DFT results

* Al6As3P2Sb in P3m1, no. 156, Ge-on-As substitution (Ge(As)) (site 3 of 3), 1 of 9 replaced: HSE06 calculated widest band gap in the vicinity of the Fermi level 1.138 eV, calculated HOMO-LUMO gap 0.000 eV
* TiTaC in R3m, neutral C vacancy (site 1 of 2), 24-atom cell, from the pure elements: PBEsol formation energy 2.6 eV
* As4Be4GeP2Sb2Si3 in P1, no. 1: SOGGA11 (remark: doubtful: it includes the strain energy of another functional's geometry) formation energy -0.2 eV/atom
* AlCd2LiSe4 in I-4, no. 82, Ni-on-Al substitution (Ni(Al)), 1 of 5 replaced: HSE06 calculated HOMO-LUMO gap 1.436 eV, net spin magnetic moment per cell 3 μ_B, highest spin magnetic moment among all atomic sites 1.569 μ_B
* AlBP2 in Pmn21, no. 31, neutral vacant P site (Vac(P)) (4-fold site), supercell of 32 atoms: HSE06 calculated widest band gap in the vicinity of the Fermi level 0.555 eV, calculated HOMO-LUMO gap 0.510 eV, net spin magnetic moment per cell 1 μ_B, highest spin magnetic moment among all atomic sites 0.284 μ_B
* Pd2TaZn, (110)-oriented film, roughly 8 angstroms thick: r2SCAN D(E) averaged from about 0.2 eV below to about 0.2 eV above EF 0.634 states/eV per atom
* HgMgTe6Zn4 in Cm, no. 8, Al-on-Zn substitution (Al(Zn)) (site 1 of 4), dopant: Al, 12.5%: PBEsol calculated widest band gap in the vicinity of the Fermi level 0.695 eV, calculated HOMO-LUMO gap 0.000 eV
* As4Au3Ba4Cu in Imm2, no. 44: r2SCAN avg. distance from Au to its 3 NNs 2.634 Å
* MgCdCoAs2O8 in P1: PBEsol (remark: doubtful) electron band mass 7.36 m₀
* SnGeSeS in Pc: rev-vdW-DF2 formation energy -0.4 eV/atom
* Ba2O32Ta15 in R-3, no. 148: MACE-MPA-0 (machine-learned potential) elastic stiffness coefficient c44 68.13 GPa, polycrystalline Poisson's ratio ν (Hill average) 0.289, longitudinal acoustic velocity (polycrystalline average) 4.947 km s⁻¹, transverse elastic wave velocity in the polycrystal 2.694 km s⁻¹, Debye temperature ΘD from the average sound velocity 379.9 K
* Ag3F8Zn2 in C2/m, no. 12: PET-MAD-S 1.6 (machine-learned potential) (remark: without LO-TO splitting) maximum zone-center phonon frequency (no LO-TO splitting) 442 cm⁻¹
* HfTi2Zn3(101) in P4/mmm, no. 123, slab thickness = 12.0 Å: MS-B86bl (remark: doubtful: it includes the strain energy of another functional's geometry) surface energy σ 2.0 J/m2
* Cs2F6Pb in P-3m1, no. 164, neutral vacant Cs site (Vac(Cs)), supercell of 27 atoms: optPBE-vdW calculated HOMO-LUMO gap 0.000 eV
* Al3InP2Sb2(11-20) in R3m, no. 160, slab thickness = 10.5 Å: vdW-DF2 calculated VBM–CBM gap 1.0 eV
* YZn2Ga in P63/mmc, (10-10) surface, 3.7 Å film: PBEsol electron work function 3.5 eV
* SSb4Sc5(110) in I4/mmm, no. 139, slab thickness = 11.4 Å: LDA (remark: doubtful: it includes the strain energy of another functional's geometry) surface energy σ 0.6 J/m2
* CuGeSc in P31m, no. 157, Al-on-Ge substitution (Al(Ge)) (next to 3 Cu and 6 Sc), 1 of 9 replaced: HSE12s D(E) averaged from about 0.4 eV below to about 0.4 eV above EF 0.203 states/eV per atom
* HfSe3Tl2(010) in P21/m, no. 11, slab thickness = 7.9 Å: LDA VBM depth below vacuum 5.5 eV
* Zr3Co2Cu in P4/mmm, (110) surface, 4.5 Å film: MACE-MPA-0 (machine-learned potential) surface energy σ 1.3 J/m2
* LaLi3Nb4O12 in Im-3, no. 204, Zr-on-Nb substitution (Zr(Nb)), 1 of 8 replaced: PBEsol+DMFT max. long-lived d moment (PM state) 0.138 μ_B, highest instantaneous on-site magnetic moment of the d electrons 1.418 μ_B
* rhombohedral O3V2: HSE06 (remark: doubtful) calculated VBM–CBM gap 0.7 eV; vs experiment: O3V2 (C2/c): band gap 0.6 eV (at an unstated temperature)
* H4I2O2V in C2/m, no. 12: HSE06 net spin moment 0.3 Bohr magnetons per atom
* Ca2SrTe3 in Immm, no. 71: r²SCAN+D3(BJ)-ATM cell volume per atom 34 Å3/atom
* AsSn(10-10) in P63/mmc, no. 194, slab thickness = 13.7 Å: r2SCAN D(E) averaged from about 0.2 eV below to about 0.2 eV above EF 0.303 states/eV per atom
* Sc2Se3 in Fddd: HSE06 cell volume per atom 24 Å3/atom
* MgO6Si2Zn(001) in C2/c, no. 15, slab thickness = 7.4 Å: HSE06 VBM depth below vacuum 7.3 eV
* Ba2AgZn7 in P-4m2, Au substituting for Zn (site 3 of 5), 1 in 28: HSE06 (remark: doubtful: it relaxed to a cell whose proportions differ from the given one's by over 8%) substitutional energy -0.9 eV
* Sr2Ag4ZnAl3 in P-4m2, Tl substituting for Al (4-fold site), 1 in 12: PBEsol substitutional energy 0.3 eV
* L12 Fe3Ge: PBEsol compression modulus 211 GPa
* Ag2GaSc4Zn in R-3m, no. 166, Ta-on-Sc substitution (Ta(Sc)) (next to 4 Ag, 3 Ga and 1 Zn), 1 of 16 replaced: BEEF-vdW D(E) averaged from about 0.4 eV below to about 0.4 eV above EF 0.955 states/eV per atom
* ordered PbS0.25Se0.75 in Imm2, no. 44, neutral vacant Se site (Vac(Se)) (site 1 of 2), supercell of 32 atoms: HSE06 calculated HOMO-LUMO gap 0.000 eV